Calculations on InAlPSb (#160) (biaxially strained by +2% in the (0001) plane) with SevenNet-l3i5 (machine-learned potential) yield a minimum optical phonon frequency ω_min at the Γ point (imaginary modes negative) of 59.23 cm^-1. Calculations on Mg2Mn2N (magnesium manganese nitride) (#123) with TPSS yield a cell volume per atom of 14.1 Å³/atom. Calculations on HfZrTi2O8 (hafnium zirconium titanium oxide) (#12) (biaxially strained by +0.5% in the (100) plane) with LAK yield a mh* (harmonic average over directions) of 1.970 mₑ. Calculations on cubic diamond (C) (+2% biaxial (001) strain at constant perpendicular cell length) with CHGNet 0.3.0 (machine-learned potential) yield an elastic strain energy of 14.38 meV atom⁻¹ and a mean in-plane normal stress in the tension-positive convention of 19.21 GPa. With DFT (PBEsol), we obtain for PtNi3Pb2Si2 (platinum nickel lead silicide) (#6) (remark: doubtful: it includes the strain energy of another functional's geometry) a ΔEf of -0.26 eV/atom. Calculations on In5GaSe5S (#156) (uniaxial strain ∥ [1-100]: -1.5%) with PBEsol+D3 yield a calculated energy band gap of 0.38 eV. Calculations on AlBN2 (#156) with PBE+D3(BJ) yield an a of 2.864 Å, a lattice constant c of 20.46 Å, a mass density of 2.255 g/cm³ and a ⟨dNN⟩ of 1.656 Å. With PET-OMat-S (machine-learned potential), we obtain for PtCoSi2 (platinum cobalt silicide) (#26) (uniaxial strain ∥ [100]: +1.2%) a cell volume per atom of 13.5 Å³/atom. With DFT (PBEsol), we obtain for ordered Cd0.5Zn0.5S (#156) (remark: without LO-TO splitting) an ω_max(Γ) of 325 cm^-1. Calculations on a 2D slab of TaSnS4 (tantalum tin sulfide) with DFT (PBEsol) yield a ⟨dNN⟩ of 2.493 Å, a geometric thickness (center to center of the outermost atoms) of 3.154 Å, an a of 3.478 Å, a lattice parameter b of 12.40 Å and a mean bond length between the S site and its 3 nearest neighbours of 2.517 Å. Calculations on Co (Fm-3m) with DFT (PBEsol) yield a cell volume per atom of 10.4 Å³/atom. In experiments on it, the volume is 11.13 Å³/atom (diffraction). With SCAN, we obtain for GaMn intermetallic (#221) (remark: not the ground state) a D(E) averaged from about 0.4 eV below to about 0.4 eV above EF of 0.589 states/eV per atom and a largest local spin magnetic moment μ_spin of 3.650 μB. Calculations on wurtzite AlP with GFN1-xTB (tight binding) yield a Hill shear modulus of 36.95 GPa, a Young's modulus E in the Hill approximation of 93.94 GPa, a c11 of 122.4 GPa, a c12 of 48.03 GPa, a c13 of 33.59 GPa and a c33 of 140.3 GPa. Calculations on Fe2ZrSi2 (iron zirconium silicide) (#139) (biaxially strained by -1.2% in the (001) plane) with rev-vdW-DF2 yield a D(E) averaged from about 0.2 eV below to about 0.2 eV above EF of 0.824 states/eV per atom and a mean in-plane normal stress in the tension-positive convention of -3.199 GPa. With revPBE+D3(BJ), we obtain for Na2CaOF2 (#123) (uniaxial strain ∥ [001]: -0.5%) a cell volume per atom of 16.9 Å³/atom. With DFT (PBE), we obtain for Cd4Zn2S3Se3 (#156) an electron band mass of 0.10 mₑ. Calculations on Cs2TaNbO6 (cesium tantalum niobium oxide) (#123) with r²SCAN+rVV10 (remark: doubtful: it includes the strain energy of another functional's geometry) yield a ΔEf of -2.67 eV/atom. Calculations on LaScO3 (lanthanum scandium oxide) (#167) (at 4 GPa) with GW (G0W0@PBE) yield a calculated lowest direct bandgap of 6.147 eV. In the lab, LaScO3 (Pnma) at ambient pressure shows a band gap of 6.0 eV (onset of optical conductivity). With PET-OMat-S (machine-learned potential), we obtain for InBi (P4/nmm) (remark: without LO-TO splitting) an ω_max(Γ) of 129 cm^-1. Calculations on K2SnF6 (P-3) with optB88-vdW (remark: doubtful) yield a mh* (harmonic average over directions) of 4.787 mₑ. With DFT (PBE), we obtain for fluorite-type SiO2 a calculated lowest direct bandgap of 1.990 eV. Experimentally, SiO2 (P42/mnm) has an optical gap of 8.75 eV (single crystal, 290 K, optical absorption threshold). Calculations on FeSb (iron antimonide) (#63) (-2.4% biaxial (001) strain at constant perpendicular cell length) with DFT-LDA yield a D(E) averaged from about 0.4 eV below to about 0.4 eV above EF of 0.810 states/eV per atom and a largest local spin magnetic moment μ_spin of 1.520 μB. With DFT (PBE), we obtain for BaZrNi10 (P6/mmm) a cell volume per atom of 14.0 Å³/atom. With HSE06@PBE, we obtain for Ba2SnO4 (barium tin oxide) (#139) (using the Ba2PbO4 cell parameters) a calculated energy band gap of 3.81 eV. With DFT (PBE), we obtain for V3Pd10Tl9 intermetallic (#12) an a of 15.99 Å, a lattice parameter b of 9.222 Å, a lattice constant c of 5.734 Å and an angle β between the conventional lattice vectors a and c of 90.30 degrees. With r2SCAN meta-GGA, we obtain for ordered PbS0.2Se0.8 (#71) (uniaxial strain ∥ [001]: +1.2%) an a of 4.308 Å, a lattice parameter b of 6.139 Å, a lattice constant c of 21.96 Å, a mass density of 7.911 g/cm³, a ⟨dNN⟩ of 3.053 Å and a d_min(S–first shell) of 3.012 Å. With DFT (PBEsol), we obtain for CsRbTeI6 (#216) (+4.5% [001] uniaxial strain, lateral dimensions fixed) an electron band mass of 0.26 mₑ. With DFT (PBE), we obtain for ordered Mg0.75Cd0.25S (#221) (remark: without LO-TO splitting) an ω_max(Γ) of 279 cm^-1. Calculations on cubic Hf3N4 (#220) with MS2 (remark: doubtful: it includes the strain energy of another functional's geometry) yield a ΔEf of -1.71 eV/atom. With HSE06@PBE, we obtain for InTe (indium telluride) (#160) a calculated energy band gap of 0.70 eV. Experiment gives InTe (tetragonal TlSe-type, I4/mcm) a band gap of 0.4 eV (77 K, scanning tunnelling spectroscopy). With rSCAN, we obtain for CdZnIn4O8 (cadmium zinc indium oxide) (#216) a calculated energy band gap of 1.67 eV. With rSCAN, we obtain for Ti8CN7 (#65) (biaxially strained by +3% in the (001) plane) a D(E) averaged from about 0.4 eV below to about 0.4 eV above EF of 0.415 states/eV per atom.